{"compound": "MnSe", "space_group": "R-3m", "method": "vdW-DF", "maximum atom-resolved spin moment [μ_B]": 4.354}
{"compound": "Ni2In2O5", "space_group": "Cmc21", "method": "r2SCAN meta-GGA", "maximum atom-resolved spin moment [μ_B]": 1.630}
{"compound": "CaFeSi2O6", "space_group": "C2/c", "method": "GGA-PBEsol", "maximum atom-resolved spin moment [μ_B]": 3.396}
{"compound": "La4Mn5As8", "space_group": "Amm2", "method": "GGA-PBE", "maximum atom-resolved spin moment [μ_B]": 3.220}
{"compound": "MnBiSbTe4", "system": "sheet", "method": "MS2", "maximum atom-resolved spin moment [μ_B]": 4.202}
{"compound": "MgNiFe4O8", "space_group": "R3m", "system": "biaxially strained by -2.4% in the (0001) plane", "method": "LAK", "remark": "not the ground state", "maximum atom-resolved spin moment [μ_B]": 4.173}
{"compound": "Ca2Ti2MnO8", "space_group": "C2/m", "method": "r2SCAN meta-GGA", "maximum atom-resolved spin moment [μ_B]": 2.503}
{"compound": "NiBr2", "space_group": "R-3m", "method": "rev-vdW-DF2", "maximum atom-resolved spin moment [μ_B]": 1.324, "experiment": "ordered moment 2 μB (for Ni)"}
{"compound": "FeIr", "space_group": "R-3m", "system": "biaxially strained by +3% in the (0001) plane", "method": "r2SCAN meta-GGA", "maximum atom-resolved spin moment [μ_B]": 3.064}
{"compound": "MgMnSSe", "space_group": "Pmm2", "method": "WC", "remark": "not the ground state", "maximum atom-resolved spin moment [μ_B]": 4.281}
{"compound": "MnZnSe2", "space_group": "C2/m", "system": "biaxially strained by +2% in the (001) plane", "method": "GGA-PBEsol", "maximum atom-resolved spin moment [μ_B]": 4.002, "energy relative to the unstrained structure [meV/atom]": 5.065, "average in-plane stress (σxx + σyy)/2 (tensile > 0) [GPa]": 2.302}
{"compound": "EuTe", "space_group": "Fm-3m", "method": "GGA-PBE", "maximum atom-resolved spin moment [μ_B]": 7.025, "experiment": "ordered moment 6.94 μB (NaCl type, for Eu, extrapolated to 0 K)"}
{"compound": "LiMnTiO4", "space_group": "C2/c", "method": "r2SCAN meta-GGA", "maximum atom-resolved spin moment [μ_B]": 3.690}
{"compound": "Na2FeO4", "space_group": "Cmcm", "system": "biaxially strained by -0.8% in the (001) plane", "method": "r2SCAN meta-GGA", "maximum atom-resolved spin moment [μ_B]": 1.300}
{"compound": "AgLiMn2O4", "space_group": "Pmm2", "system": "in the NaLiMn2O4 lattice", "method": "GGA-PBE", "maximum atom-resolved spin moment [μ_B]": 3.624}
{"compound": "NaVMo2O8", "space_group": "C2/c", "method": "r2SCAN meta-GGA", "maximum atom-resolved spin moment [μ_B]": 1.720}
{"compound": "CsRbMnH6", "space_group": "F-43m", "method": "HSE06 hybrid DFT", "maximum atom-resolved spin moment [μ_B]": 2.406}
{"compound": "YCrO3", "space_group": "Pm-3m", "method": "r2SCAN meta-GGA", "remark": "not the ground state", "maximum atom-resolved spin moment [μ_B]": 2.677, "experiment": "YCrO3 (orthorhombic perovskite, Pnma): ordered moment 2.45 μB (for Cr, 12 K, neutron powder diffraction)"}
{"compound": "LiMnO2", "space_group": "Fddd", "method": "DFT-LDA", "maximum atom-resolved spin moment [μ_B]": 3.331, "experiment": "LiMnO2 (Pmmn): ordered moment 3.69 μB (for Mn, 11 K, neutron powder diffraction)"}
{"compound": "K2Fe3SnF12", "space_group": "C2/m", "method": "r2SCAN meta-GGA", "maximum atom-resolved spin moment [μ_B]": 3.710}
{"compound": "Li2FeMn3O8", "space_group": "R-3m", "method": "r2SCAN meta-GGA", "maximum atom-resolved spin moment [μ_B]": 4.140}
{"compound": "LiFeVO4", "space_group": "Cmcm", "method": "PBE+U", "maximum atom-resolved spin moment [μ_B]": 3.740}
{"compound": "Cr3Co2ZnO8", "space_group": "R-3m", "method": "r2SCAN meta-GGA", "maximum atom-resolved spin moment [μ_B]": 2.790}
{"compound": "MgNi2P", "space_group": "Pnma", "method": "GGA-PBE", "maximum atom-resolved spin moment [μ_B]": 0.000}
{"compound": "CsCoCrF6", "space_group": "C2/m", "method": "r2SCAN meta-GGA", "maximum atom-resolved spin moment [μ_B]": 2.880}
{"compound": "B2 GdAu", "system": "at 4 GPa", "method": "DFT-LDA", "maximum atom-resolved spin moment [μ_B]": 6.904}
{"compound": "Cu2FeMo2O8", "space_group": "P-1", "method": "r2SCAN meta-GGA", "maximum atom-resolved spin moment [μ_B]": 3.630}
{"compound": "GdHgTl", "space_group": "P63/mmc", "method": "GGA-PBE", "maximum atom-resolved spin moment [μ_B]": 6.867}
{"compound": "Mn3Ni3O8", "space_group": "R-3m", "method": "r2SCAN meta-GGA", "maximum atom-resolved spin moment [μ_B]": 4.130}
{"compound": "double perovskite Ba2NiWO6", "method": "LDA+U", "maximum atom-resolved spin moment [μ_B]": 1.691, "experiment": "ordered moment 2.3 μB (perovskite, for Ni, neutron diffraction)"}
{"compound": "K2Fe3PdO6", "space_group": "R-3m", "method": "r2SCAN meta-GGA", "maximum atom-resolved spin moment [μ_B]": 3.640}
{"compound": "CdMnC2O6", "space_group": "R-3", "method": "PBE+U", "maximum atom-resolved spin moment [μ_B]": 4.650}